Simulation summary

* ScIn2GaN4 (R-3m): GGA-PBEsol a 3.198 Å, lattice constant c 31.05 Å, theoretical density 7.255 g/cm^3, mean nearest-neighbor separation 2.228 Å
* hcp Zn, uniaxially strained by +3.6% along [11-20]: GGA-PBEsol (remark: doubtful: the k-mesh, or the interpolation on it, may be too coarse) V/N 14.2 Å3/atom; vs experiment: unstrained Zn (P63/mmc): volume = 15.21 Å³/atom (diffraction)
* GaBAsSb (R3m): GGA-PBEsol direction-averaged hole mass mh (harmonic mean) 0.149 m_e, shear modulus (VRH average) 58.28 GPa, VRH Young's modulus 141.7 GPa, elastic constant C11 169.1 GPa, elastic constant C12 42.15 GPa
* CuIr (P-3m1): SevenNet-0 (machine-learned potential) elastic constant C44 43.20 GPa, νH 0.378, vL (polycrystal) 4.383 km s⁻¹, transverse elastic wave velocity in the polycrystal 1.940 km s⁻¹, Debye temperature ΘD from the average sound velocity 273.8 K
* AlB2-type NbB2: GGA-PBEsol product of resistivity and electron mean free path, averaged over directions 6.057 10⁻¹⁶ Ω m², basal-plane ρλ 6.182 10⁻¹⁶ Ω m², ρλ figure of merit for c-axis transport 5.821 10⁻¹⁶ Ω m², νH 0.208, vL (polycrystal) 9.236 km s⁻¹, transverse elastic wave velocity in the polycrystal 5.607 km s⁻¹
* GaB2As2Sb (I-4m2): r²SCAN direction-averaged hole mass mh (harmonic mean) 0.173 m_e
* rock salt ScSb: RPBE (remark: without LO-TO splitting) highest optical phonon frequency at Γ 196 cm-1
* ordered KI0.75Cl0.25 (Pm-3m): GGA-PBEsol (remark: doubtful: the cell and its end members may not have kept one structure) ΔH_mix relative to KCl (Fm-3m) and KI (Fm-3m) 33.56 meV atom⁻¹